Calculations on Pd6AgAu3Sb2 (space group Cm) with r2SCAN (remark: doubtful: it relaxed to a cell whose proportions differ from the given one's by over 8%) yield a calculated energy band gap of 0.0 eV.
With PBEsol, we obtain for ZrSn2O6 (space group P-31m) (constrained to the ZrGe2O6 lattice) a calculated energy band gap of 4.7 eV.
With HSE06, we obtain for B3 beryllium telluride a calculated energy band gap of 2.7 eV. In experiments on it, the band gap is 2.8 eV (zinc blende, 300 K, indirect, optical reflection).
With HSE06, we obtain for GaAlB2P4 (space group Amm2) ((001)-plane biaxial strain: -3%, cell clamped out of plane) a calculated energy band gap of 1.0 eV.
With optB88-vdW, we obtain for Mo6IrCu (space group P4/mmm) a calculated energy band gap of 0.0 eV.
Calculations on chalcopyrite silver indium telluride with r2SCAN0 yield a calculated energy band gap of 1.8 eV. Measurements on it find a band gap of 1.04 eV.
Calculations on Ti4IrCu (space group P4/mmm) with HSE06 yield a calculated energy band gap of 0.0 eV.
With HSEsol, we obtain for Pt8NiPd (space group P4/m) ((001)-plane biaxial strain: +1.6%, cell clamped out of plane) a calculated energy band gap of 0.0 eV.
Calculations on SnTeH2 (space group R-3m) with HSE06 yield a calculated energy band gap of 0.0 eV.
Calculations on MgCd2Se3 (space group P63mc) with GW (G0W0@r2SCAN) yield a calculated energy band gap of 2.2 eV.
Calculations on Pt3TeSSe4 (space group P3m1) (+2% isotropic strain within the (0001) plane) with HSEsol yield a calculated energy band gap of 0.0 eV.
Calculations on Ga3VO7 (space group R3m) (+2% isotropic strain within the (11-20) plane) with PBEsol+U yield a calculated energy band gap of 3.4 eV.
With r2SCAN, we obtain for Mg2ZnCo2O5 (space group Imm2) a calculated energy band gap of 0.6 eV.
With DD-RSH-CAM, we obtain for NaCaLaBr6 (space group P3) (constrained to the NaSrLaBr6 lattice) a calculated energy band gap of 6.3 eV.
Calculations on FrRbS4 (space group C2/m) with HSE06 yield a calculated energy band gap of 0.0 eV.
Calculations on Ta6AgPd3 (space group Amm2) (constrained to the Ta6AgAu3 lattice) with HSE06 yield a calculated energy band gap of 0.0 eV.
Calculations on InAl4P4Sb (space group R3m) (+1.5% [11-20] uniaxial strain) with M08-HX yield a calculated energy band gap of 2.8 eV.
With LDA, we obtain for Pb3Ta2O8 (space group R-3m) (on the lattice of Ba3Ta2O8) a calculated energy band gap of 3.1 eV.
Calculations on Sc3InAlN5 (space group R3m) with HSE06 yield a calculated energy band gap of 2.0 eV.
With sX-LDA, we obtain for SnSb2S2Te2 (space group R3m) (remark: doubtful: the gap is so narrow that the bands may be crossed or inverted) a calculated energy band gap of 0.1 eV.
With HSE06, we obtain for V3Nb3Ir2 (space group R32) a calculated energy band gap of 0.0 eV.
Calculations on Cs2CdS2 (space group Ibam) ((010)-plane biaxial strain: +1.6%, cell clamped out of plane) with r2SCAN yield a calculated energy band gap of 2.7 eV.
Calculations on zinc blende beryllium selenide ([001]–[110] shear strain: +3%) with HLE16 yield a calculated energy band gap of 4.0 eV. Experiment gives unstrained BeSe (F-43m) a band gap of 4.2 eV.
With DD-PBE0, we obtain for lanthanum indate (LaInO3) (space group P63/mmc) a calculated energy band gap of 4.3 eV.